Task: estimate the CAM-B3LYP result for TlOCl (Pmmn, no. 59).
Answer: theoretical Eg 4.55 eV

Task: estimate the PBEsol+U result for NaAgI₆ (P1̄, no. 2).
Answer: theoretical Eg 0.36 eV

Task: estimate the HSE06 hybrid DFT result for Cs₄SnPb₃Br₁₂ (I4/m, no. 87).
Answer: theoretical Eg 2.13 eV

Q: What does BEEF-vdW give for Ni₄AuIn (C2/m, no. 12) (pressure: 2.5 GPa)?
A: The theoretical Eg is 0.00 eV.

Q: What does DFT-LDA give for CaLaIrNi (Amm2, no. 38)?
A: The theoretical Eg is 0.00 eV.

Task: estimate the DFT (PBEsol) result for La₂Cu₂AlGa₅ (Amm2, no. 38) (+2.4% [001] uniaxial strain, lateral dimensions fixed).
Answer: theoretical Eg 0.00 eV

Q: What does DFT (PBEsol) give for Y2ScInN4 (Pmmm) (on the lattice of Y2ScGaN4)?
A: The theoretical Eg is 0.62 eV.

Task: estimate the HSE06 hybrid DFT result for LaBaO₂Br (I4mm, no. 107).
Answer: theoretical Eg 4.50 eV

Task: estimate the r2SCAN0 result for cubic perovskite SrSiO₃.
Answer: theoretical Eg 6.32 eV

Q: What does r2SCAN meta-GGA give for TiV₂TaSi₄ (Pmm2, no. 25)?
A: The theoretical Eg is 0.00 eV.

Q: What does HSE06 hybrid DFT give for RbTlCu2H4 (F-43m) (on the lattice of RbKCu2H4)?
A: The theoretical Eg is 2.35 eV.

Q: What does DFT (PBEsol) give for In4GaAs3Sb2 (Imm2) (+0.75% biaxial strain in the (010) plane)?
A: The theoretical Eg is 0.00 eV.

In experiments on MgMoO4 (C2/m), the optical gap is 4.97 eV (the energy at which the edge's Urbach tails converge, from 100 to 500 K, by optical absorption, on a single crystal).
Task: estimate the HSE06 hybrid DFT result for β-MgMoO₄ (C2/m, no. 12) ([100] axis strained uniaxially by +4.5%).
Answer: theoretical Eg 5.27 eV

Q: What does TM give for orthorhombic MnCoSi (Pnma) (-2% uniaxial strain along [010])?
A: The theoretical Eg is 0.00 eV.

Q: What does DFT-LDA give for Hf₆CuTeSe (P6̄, no. 174)?
A: The theoretical Eg is 0.00 eV.

Task: estimate the r2SCAN meta-GGA result for Ru3Ge (Pm-3m).
Answer: theoretical Eg 0.00 eV

Task: estimate the HSEsol result for PtNi₃Cu₂ (P3̄m1, no. 164).
Answer: theoretical Eg 0.00 eV

Task: estimate the SCAN+rVV10 result for Ta₆ZrRu (I4/mmm, no. 139).
Answer: theoretical Eg 0.00 eV

In experiments on unstrained GaTe (C2/m), the band gap is 1.66 eV (298 K).
Task: estimate the DFT (PBEsol) result for NaCl-type GaTe ([110] axis strained uniaxially by -0.5%).
Answer: theoretical Eg 0.00 eV

Q: What does HSE06+D3(BJ) give for AlInSe₃ (R3m, no. 160)?
A: The theoretical Eg is 2.07 eV.

Task: estimate the HSE06 hybrid DFT result for SrAgBi (P6̄m2, no. 187).
Answer: theoretical Eg 0.00 eV

Q: What does HISS give for Cd₃Y₄Fe₂ (P2/m, no. 10) (spins antiparallel between neighbouring (010) planes)?
A: The theoretical Eg is 0.00 eV.

Task: estimate the PBE0 result for Pb₂SnHf₃O₉ (P4/mmm, no. 123).
Answer: theoretical Eg 3.85 eV

Q: What does DFT (PBEsol) give for In2Sc3Ga2As7 (I4mm)?
A: The theoretical Eg is 0.00 eV.

Task: estimate the HSE06 hybrid DFT result for Sn₄Pb₂S₃Te₃ (P3m1, no. 156).
Answer: theoretical Eg 0.29 eV

In experiments on Sb2Se3 (Pnma), the band gap is 1.2 eV (300 K).
Q: What does HSE06 hybrid DFT give for Sb₂Se₃ (R3̄c, no. 167)?
A: The theoretical Eg is 0.62 eV.

Task: estimate the HSE03+SOC result for ZrMo₂Se₈ (P3̄m1, no. 164).
Answer: theoretical Eg 0.44 eV

Q: What does r2SCAN meta-GGA give for Sr₃SiH₂ (Cmcm, no. 63)?
A: The theoretical Eg is 0.62 eV.

Q: What does vdW-DF3-opt2 give for Ge2HfSiO8 (Pmmm)?
A: The theoretical Eg is 1.51 eV.

Task: estimate the GAM result for YCu₄Al₂ (I4/mmm, no. 139) ((001) in-plane biaxial strain of -2.4%).
Answer: theoretical Eg 0.00 eV

Q: What does HSE06 hybrid DFT give for SrAu2GaAl (I-4m2) (on the lattice of SrPt2GaAl)?
A: The theoretical Eg is 0.00 eV.

Task: estimate the HSE06 hybrid DFT result for Ru₄Si₃Ge (R3, no. 146) (+2.4% [11̄00] uniaxial strain, lateral dimensions fixed).
Answer: theoretical Eg 0.64 eV